Simulation summary

r2SCAN+SOC predicts that tetragonal Ca1 S3 Sn2 (110) [I4/mmm, #139] (11.4 Å thick layer) has a calculated minimum vertical band gap of 1.730 eV.
HSE06 predicts that tetragonal As3 B1 Ga2 [I-4m2, #119] has a calculated minimum vertical band gap of 1.369 eV.
HSEsol gives tetragonal Mg1 O2 Zn1 (001) [I41/amd, #141] (8.5 Å thick layer) a calculated minimum vertical band gap of 4.342 eV. In the lab, Mg1 O2 Zn1 (alloy, P63mc) shows a band gap of 4.5 eV (film).
HSEsol predicts that tetragonal F2 Ra2 Te1 (100) [I4/mmm, #139] (8.9 Å thick layer) has a calculated minimum vertical band gap of 1.195 eV.
HSE06 predicts that tetragonal Ag2 Mg1 Se4 Ti1 (100) [I-4, #82] (11.8 Å thick layer) has a calculated minimum vertical band gap of 2.304 eV.
HISS+SOC gives tetragonal Al1 Bi1 Pt2 Zr2 (110) [I-42d, #122] (4.5 Å thick layer) (remark: doubtful: the gap is so narrow that the bands may be crossed or inverted) a calculated minimum vertical band gap of 0.186 eV.
BLYP predicts that the (110) surface of SrPbSe2 [P4/mmm] (18.4 Å film) has a calculated minimum vertical band gap of 1.367 eV.
HISS predicts that hexagonal Ba2 Cu1 Li1 P2 (11-20) [P-6m2, #187] (4.3 Å thick layer) has a calculated minimum vertical band gap of 1.170 eV.
HISS predicts that the (100) surface plane of orthorhombic gallium(II) sulfide (GaS) [Pnnm, #58] (10.4 Å thick layer) has a calculated minimum vertical band gap of 2.905 eV. Experimentally, bulk GaS (hexagonal layered, P63/mmc) has a smallest direct gap of 3.1 eV.
r2SCAN predicts that tetragonal Ge1 Mg2 Se4 [I-42m, #121] has a calculated minimum vertical band gap of 2.697 eV. When Ge1 Mg2 Se4 (orthorhombic, Pnma) is measured, the band gap is 2.02 eV (single crystal).
HISS+SOC predicts that a sheet of Sr2ZnO2I2 [I4/mmm] (1 layer) has a calculated minimum vertical band gap of 4.484 eV and a hole effective mass (harmonic mean over directions) of 0.454 mₑ.
SG4 predicts that orthorhombic Mg1 S2 Zn1 [Pnma, #62] has a calculated minimum vertical band gap of 2.412 eV.
HSEsol gives orthorhombic As2 Ga1 In4 P3 (100) [Imm2, #44] (6.2 Å thick layer) a calculated minimum vertical band gap of 1.306 eV.
HISS gives the (010) surface of CdGa4Bi4S [R3m] (4.4 Å film) a calculated minimum vertical band gap of 1.910 eV.
HSEsol predicts that monoclinic Mg2 Te3 Zn1 (010) [Cc, #9] (13.4 Å thick layer) has a calculated minimum vertical band gap of 2.937 eV.
HISS gives the (11-20) surface of CdZn2S3 [R3m] (5.8 Å film) a calculated minimum vertical band gap of 3.828 eV.